r2SCAN gives CaNb2S6 (C2/m) a calculated energy band gap of 1.22 eV. r2SCAN gives Ti2MoTe6 (P-6m2) (on the lattice of W2MoTe6) a calculated energy band gap of 0.00 eV. HSE06 predicts that CrHgO2 (R-3m, no. 166) (spins up-down-up-down) has a calculated energy band gap of 0.00 eV. HSE06@PBE gives PbGe2Si3N8 (Pm) a calculated energy band gap of 2.75 eV. PBEsol+DMFT predicts that V2C (vanadium hemicarbide) (P-3m1, no. 164) has a calculated energy band gap of 0.00 eV. Experiment gives VC0.5 (alloy, orthorhombic, Pbcn) a band gap of 0 eV (a metal, no gap). optB86b-vdW gives C4H16B5NO11 (P1, no. 1) (+1.5% biaxial strain in the (001) plane, other dimensions held) a calculated energy band gap of 5.40 eV. DSH+SOC gives LiBi4Nb3O14 (C2/c, no. 15) a calculated energy band gap of 4.47 eV. When it is measured, the band gap is 3.0 eV (UV-visible spectra). HSE06 gives CTe2 (P-3m1) a calculated energy band gap of 0.00 eV. DD-RSH-CAM gives RbMgAgTe2 (I-4m2, no. 119) a calculated energy band gap of 2.81 eV. evGW0@PBEsol predicts that AlSiTe3 (C2/m, no. 12) has a calculated energy band gap of 1.71 eV. HSE06 predicts that GaAlBP3 (Cm, no. 8) has a calculated energy band gap of 1.54 eV. PBEsol gives ZnMg4Se2Te3 (C2/m, no. 12) a calculated energy band gap of 0.39 eV. HISS gives NbRu4Al3 (Cmmm, no. 65) (+1.6% biaxial strain in the (100) plane) a calculated energy band gap of 0.00 eV. SCAN+rVV10 predicts that Al5GaP5As (Pmm2, no. 25) (+6.75% shear strain between [001] and [010]) has a calculated energy band gap of 1.31 eV. PBEsol predicts that Ti2Nb2MoNi (P4mm, no. 99) (-3% biaxial strain in the (110) plane) has a calculated energy band gap of 0.00 eV. optB88-vdW gives VPt2SSe5 (Cm, no. 8) a calculated energy band gap of 0.00 eV.